Formula	Space group	Case	experimental value	Method	Average volume per atom [A^3/atom]
TiO (titanium(II) oxide)	No. 189	+0.75% (0001) biaxial strain	unstrained TiO (Fm-3m): volume = 9.11 Å³/atom (diffraction)	GFN1-xTB (tight binding)	10
OsCs$_3$O$_4$	No. 139	-	-	GGA-PBEsol	22